Simulation summary

[r²SCAN] Cs₂Ba₃(P₂O₇)₂ (P2₁2₁2₁): unit cell dimension a = 9.014 angstrom, b lattice parameter = 9.640 angstrom, lattice parameter c = 18.808 angstrom; vs experiment: a = 9.017, b = 9.606, c = 18.689 Å (296 K, diffraction, on the paper's own axes)
[PBE+D3] BaHgS₂ (Pmc2₁): unit cell dimension a = 4.203 angstrom, b lattice parameter = 14.342 angstrom, lattice parameter c = 7.320 angstrom; vs experiment: a = 4.217, b = 14.409, c = 7.335 Å (296 K, diffraction, on the paper's own axes)
[BEEF-vdW] kieserite-type FeSO₄·H₂O: unit cell dimension a = 7.127 angstrom, b lattice parameter = 7.779 angstrom, lattice parameter c = 7.800 angstrom, β = 115.43 deg; vs experiment: a = 7.086, b = 7.554, c = 7.78 Å (monoclinic kieserite type (alpha), single crystal, 293 K, C2/c setting, single-crystal XRD, on the paper's own axes)
[r²SCAN] Tl3TaS4 (I-43m): unit cell dimension a = 7.747 angstrom; vs experiment: a = 7.67 Å (diffraction)